First-principles data

Task: estimate the DFT-r2SCAN result for DyCl3 (C2/m).
Answer: V/N 32.0 Å³/atom
In experiments on DyCl3 (Cmcm), the volume is 23.97 Å³/atom (diffraction).

Task: estimate the r2SCAN with independent particles and HSE06's gap, at 589 nm result for La3YO6 (R-3).
Answer: refractive-index anisotropy Δn at 589 nm (when below the direct energy gap) 0.009 and n at 589 nm (for ħω < direct Eg) 1.96

Task: estimate the r2SCAN+rVV10 result for Bi2In2Te5 (P-3m1).
Answer: bandwidth of hyperbolic dispersion 0.00 eV, CIELAB chroma C*ab 6, L* value 81, CIE a* 5, b* (yellowness/blueness) -4 and lowest principal plasma energy 2.18 eV

Task: estimate the r2SCAN+U result for Mg3WO6 (R-3).
Answer: ρ 5.37 g cm⁻³ and energy relative to competing phases 34 meV per atom

Task: estimate the DFT-r2SCAN result for Zr4Co2In4Sn (P2/m).
Answer: highest magnetic moment on any atom 1.24 Bohr magnetons, net magnetization 0.00 T, modulus of the electron spin polarization P(EF) 0.00 % and energy gain of the FM state over the most stable alternative spin configuration -57 meV per magnetic atom

Q: What does DFT-r2SCAN give for BaHf(BO3)2 (R-3)?
A: The ρ is 5.53 g cm⁻³, the energy relative to competing phases is -34 meV per atom and the cohesive energy per atom is 6.99 eV per atom.

Q: What does DFT-r2SCAN give for the (11-1) surface of LaYO2(O2) (Cm)?
A: The surface energy σ is 0.77 J/m^2.

Q: What does r2SCAN+rVV10 give for Ba4Se3S (I4/mmm)?
A: The ρ is 4.82 g cm⁻³, the energy relative to competing phases is 6 meV per atom and the cohesive energy per atom is 4.91 eV per atom.